{"compound": "Sn2HfTiO6", "space_group": "I4mm, No. 107", "system": "with the lattice vectors of Ge2HfTiO6", "method": "HSE03", "theoretical direct band gap [eV]": 2.938}
{"compound": "half-Heusler ScNiBi", "method": "DFT (r2SCAN)", "remark": "doubtful: the gap is so narrow that the bands may be inverted", "hole effective mass (harmonic mean over directions) [m0]": 0.257}
{"compound": "t-tellurium", "system": "+1.5% biaxial strain parallel to (0001)", "method": "SevenNet-l3i5+D3(BJ) (machine-learned potential)", "cell volume per atom [Å³ per atom]": 32.6, "experimental value": "unstrained Te (P3121): volume 33.94 Å³/atom (diffraction)"}
{"compound": "Ti2PtPdSi4", "space_group": "Pm, No. 6", "system": "-3.6% biaxial strain parallel to (100)", "method": "TPSS", "density of states within about 0.2 eV of the Fermi energy [states/eV per atom]": 0.394, "elastic strain energy [meV per atom]": 22.75, "mean in-plane stress (negative in compression) [GPa]": -5.814}
{"compound": "gallium antimonide", "space_group": "P4/mmm, No. 123", "method": "DFT (r2SCAN)", "cell parameter a [Å]": 2.982, "cell parameter along the c axis [Å]": 11.39, "mass density [g/cc]": 6.277, "average nearest-neighbor distance ⟨dNN⟩ [Å]": 2.670, "experimental value": "GaSb (F-43m): density 5.6137 g/cm³ (single crystal, 298 K)"}
{"compound": "Sc2InGaS6", "space_group": "Cm, No. 8", "method": "DFT (PBEsol)", "cell volume per atom [Å³ per atom]": 21.1}
{"compound": "2H-CuAlO2", "space_group": "P63/mmc", "system": "-3% uniaxial strain along [0001]", "method": "hybrid DFT (HSE06)", "theoretical band gap Eg [eV]": 3.80}
{"compound": "LaCoCuSi2", "space_group": "I-4m2, No. 119", "method": "DFT (PBEsol)", "density of states within about 0.2 eV of the Fermi energy [states/eV per atom]": 0.702, "spin polarization around the Fermi energy [%]": -22.49, "largest on-site spin moment [μ_B]": 0.528}
{"compound": "HfCo6Ge6", "space_group": "P6/mmm, No. 191", "system": "+1.2% biaxial strain parallel to (0001)", "method": "DFT (PBEsol)", "cell volume per atom [Å³ per atom]": 12.9}
{"compound": "SnGe9", "space_group": "Imm2", "method": "DFT (PBE)", "cell parameter a [Å]": 4.140, "lattice parameter b [Å]": 20.70, "cell parameter along the c axis [Å]": 5.855, "mass density [g/cc]": 5.112, "average nearest-neighbor distance ⟨dNN⟩ [Å]": 2.513}
{"compound": "NaSn3", "space_group": "Pm-3m, No. 221", "system": "[001] axis strained by +2.4%, remaining dimensions unchanged", "method": "DFT (LDA)", "remark": "doubtful", "Fermi-surface average of vF [10⁵ m/s]": 7.189}
{"compound": "InGaNAs", "space_group": "R3m", "method": "DFT (PBE)", "density of states within about 0.2 eV of the Fermi energy [states/eV per atom]": 0.136}
{"compound": "TiHfMoSi6", "space_group": "P2, No. 3", "method": "WC", "cell volume per atom [Å³ per atom]": 14.4}
{"compound": "Hf2SSe3", "system": "two-dimensional crystal", "method": "PBE0@PBE", "ionisation energy [eV]": 6.51}
{"compound": "SrLiFeO3", "space_group": "P2/m", "method": "DFT (PBEsol)", "density of states within about 0.4 eV of the Fermi energy [states/eV per atom]": 0.218, "spin polarization around the Fermi energy [%]": -96.99, "largest on-site spin moment [μ_B]": 2.557}
{"compound": "In2GaAlO6", "space_group": "Cm, No. 8", "system": "(100) biaxial strain, ε∥ = -3.6%, ε⊥ = 0", "method": "DFT (PBEsol)", "remark": "doubtful", "hole effective mass (harmonic mean over directions) [m0]": 1.590}
{"compound": "Ba2ZrPbO6", "space_group": "Fm-3m, No. 225", "system": "(111) biaxial strain, ε∥ = +1.5%, ε⊥ = 0", "method": "DFT (r2SCAN)", "average nearest-neighbor distance ⟨dNN⟩ [Å]": 2.292, "shortest center-to-vertex distance in the Ba coordination polyhedron [Å]": 3.013, "longest Ba–neighbour distance in the first coordination sphere [Å]": 3.047}
{"compound": "CuOsCa2O6", "space_group": "Fm-3m, No. 225", "system": "with the lattice vectors of LiOsCa2O6", "method": "rVV10", "theoretical band gap Eg [eV]": 0.00}
{"compound": "Ca3BiCoO6", "space_group": "R-3c, No. 167", "method": "PBE+U", "total magnetic moment per atom [μB per atom]": 0.00}
{"compound": "SnGe2SiO8", "space_group": "Cmm2, No. 35", "system": "+2% biaxial strain parallel to (001)", "method": "rigid-ion Morse (force field)", "cell volume per atom [Å³ per atom]": 10.0}
{"compound": "c-boron nitride", "system": "at 4.5 GPa", "method": "PET-OMat-S (machine-learned potential)", "cell volume per atom [Å³ per atom]": 5.9, "experimental value": "BN (F-43m) at ambient pressure: volume 5.91 Å³/atom (diffraction)"}
{"compound": "In4N3As", "space_group": "Pmm2, No. 25", "method": "DFT (r2SCAN)", "remark": "doubtful: it includes the strain energy of another functional's geometry", "formation energy per atom [eV per atom]": -0.02}
{"compound": "InGaAl2Sb4", "space_group": "P-4m2, No. 115", "method": "DFT (PBE)", "remark": "without LO-TO splitting", "highest optical phonon frequency at Γ [1/cm]": 314}
{"compound": "SrLa2P2Cl2", "space_group": "Cc, No. 9", "system": "-0.5% biaxial strain parallel to (001)", "method": "DFT (PBEsol)", "cell parameter a [Å]": 9.061, "lattice parameter b [Å]": 12.56, "cell parameter along the c axis [Å]": 7.473, "mass density [g/cc]": 4.649, "average nearest-neighbor distance ⟨dNN⟩ [Å]": 2.870, "shortest center-to-vertex distance in the Cl coordination polyhedron [Å]": 2.897}